Pb (Fm-3m) was studied in PBE, where its incompressibility equals 41 GPa. Experiment gives it a bulk modulus of 44.7 GPa.
Nb3S7SeW (P3m1, trigonal) was studied in PBE (remark: doubtful), where its density of states N(E) averaged over approximately E_F ± 0.4 eV equals 0.531 states/eV per atom.
Within r2SCAN, Cd3SSeTe (P3m1, trigonal) is found to have a unit-cell edge length a of 4.380 Å and a length of lattice vector c of 10.75 Å.
Within PBEsol, M'-LuO4Ta(010) surface (P2/c, monoclinic) (d_slab = 10.8 Å) is found to have a mean nearest-neighbour (NN) spacing of 1.953 Å, a film thickness measured between the outermost atomic centers of 9.943 Å and a closest atom–atom distance of 1.848 Å.
A P atom occupying an O lattice site (site 5 of 8) in HfO8Ti3 (Pm, monoclinic) (1/16 substitution) was studied in PBEsol, where its calculated largest E_g near the Fermi energy equals 0.860 eV and its calculated HOMO-LUMO energy gap ΔE_HL equals 0.839 eV.
C3TiZr2(001) surface (Immm, orthorhombic) (d_slab = 14.6 Å) was studied in PBE, where its density of states N(E) averaged over approximately E_F ± 0.2 eV equals 0.279 states/eV per atom.
A two-dimensional crystal of GeS2 (P4_2/nmc, tetragonal) (2-layer) was studied in PBEsol+D3 (remark: doubtful), where its direction-averaged hole mass m_h (harmonic mean) equals 0.675 m0.
A two-dimensional crystal of HfS2SeSn2Te3 was studied in PET-OMat-S (machine-learned potential), where its formation enthalpy equals -0.5 eV/atom.
Within r2SCAN, In5Sb3 (I4/mmm, tetragonal) (remark: doubtful: the cell and its end members may not have kept one structure) is found to have a mixing energy relative to In and Sb in the I4/mmm structure of -62.86 meV per atom.
Within PBE, NiSe (R3m, rhombohedral) (remark: doubtful: it includes the strain energy of another functional's geometry) is found to have a formation enthalpy of -0.3 eV/atom. In experiments on NiSe (phase not stated), the formation enthalpy is -74.893 kJ/mol.
MgCdTe2 (P3m1) was studied in HSE06@PBE, where its calculated direct band gap equals 2.221 eV.
Within PBEsol, InN5Sc4(001) surface (I4/m, tetragonal) (d_slab = 6.8 Å) is found to have a calculated E_gap of 1.2 eV.
AlIn2PSb2(010) surface (Imm2, orthorhombic) (d_slab = 11.0 Å) was studied in PBE, where its CBM depth below vacuum equals 4.2 eV.
The (11-20) surface of Ga2Al3P4As (R3m) (7.9 Å film) was studied in PBE, where its mean nearest-neighbour (NN) spacing equals 2.362 Å, its film thickness measured between the outermost atomic centers equals 6.707 Å and its closest atom–atom distance equals 2.334 Å.
GeHfSiZr(100) surface (Pmn2_1, orthorhombic) (d_slab = 7.6 Å) was studied in PBE, where its electron work function equals 3.5 eV.
BaSrTi2O6 (P4/mmm) was studied in MACE-MPA-0 (machine-learned potential), where its volume equals 13 Å³ per atom.
Within PBEsol, CdLa2Pd2(101) surface (P4/mbm, tetragonal) (d_slab = 3.5 Å) is found to have an electron work function of 2.7 eV.
cubic diamond (C) was studied in PBEsol, where its volume equals 6 Å³ per atom. When it is measured, the volume is 5.67 Å³/atom (diffraction).
Within r2SCAN, CCrNTi (R3m, rhombohedral) (remark: not the ground state) is found to have a density of states N(E) averaged over approximately E_F ± 0.2 eV of 0.399 states/eV per atom, an average Fermi velocity of 3.776 10⁵ m/s, a spin polarisation in the vicinity of the Fermi level of 48.60 % and a maximum local spin moment of 2.051 μB.
Within LDA, Ge4SSe3 (Pmc2_1, orthorhombic) is found to have a direction-averaged hole mass m_h (harmonic mean) of 0.310 m0.
Within PET-OMat-S (machine-learned potential), GeLaNi2Si (Fmm2, orthorhombic) is found to have a LaNi2Ge2–LaNi2Si2 mixing energy (I4/mmm endmembers as reference) of -0.338 meV per atom.
Within PET-OMat-S (machine-learned potential), Te substituting for Br in Na3OBr (Pm-3m) (1 in 8) is found to have a ΔE_sub of 1.8 eV.
Within PBEsol, alpha-quartz BeF2(0001) surface (P3_121, trigonal) (d_slab = 8.7 Å) is found to have an ionization potential of 9.6 eV.
A neutral Si monovacancy (next to 2 Ir, 1 Mo, 2 Si and 4 Ti) in IrMoSi4Ti2 (Pm, monoclinic) (32-site supercell) was studied in PBE, where its average outward breathing displacement of the defect's nearest neighbours equals -0.011 Å and its maximum atomic displacement in the host lattice equals 0.167 Å.
A (110)-oriented surface of roquesite (CuInS2) (d_slab = 7.8 Å) was studied in PET-OMat-S (machine-learned potential), where its surface energy equals 0.4 J/m2.
A Zn atom occupying a Pt lattice site in PtSi2Zr (Pmn2_1, orthorhombic) (1/8 substitution) was studied in r2SCAN, where its density of states N(E) averaged over approximately E_F ± 0.4 eV equals 0.322 states/eV per atom.
A Zn atom occupying a Mg lattice site in a sheet of I2Mg (1/12 substitution) was studied in HSE06+D3(BJ), where its calculated largest E_g near the Fermi energy equals 3.858 eV and its calculated HOMO-LUMO energy gap ΔE_HL equals 3.858 eV.
Within PBE, C2MoTi (R-3m, rhombohedral) is found to have a density of states N(E) averaged over approximately E_F ± 0.4 eV of 0.360 states/eV per atom.
Within HSE06, neutral antisite Si on the Ge sublattice (site 3 of 11) in Ge11Si (P1, triclinic) (36-site supercell) is found to have a calculated largest E_g near the Fermi energy of 0.851 eV and a calculated HOMO-LUMO energy gap ΔE_HL of 0.851 eV.
rock-salt NiO was studied in PBEsol, where its unit-cell edge length a equals 4.101 Å, its ρ equals 7.194 g cm⁻³, its mean nearest-neighbour (NN) spacing equals 2.050 Å and its closest atom–atom distance equals 2.050 Å. Experiment gives it a = 4.18 Å (NaCl type, phase in directionally solidified NiO-Gd2O3 eutectic, X-ray diffraction) and a density of 6.808 g/cm³ (bunsenite).
GeO4Sn(100) surface (Cmmm, orthorhombic) (d_slab = 12.9 Å) was studied in PBE, where its ionization potential equals 8.2 eV.
Within PBEsol, O2Si (I4_1/amd, tetragonal) is found to have a calculated E_gap of 5.8 eV. As measured, O2Si (phase not stated) has a band gap of 9.0 eV (indirect).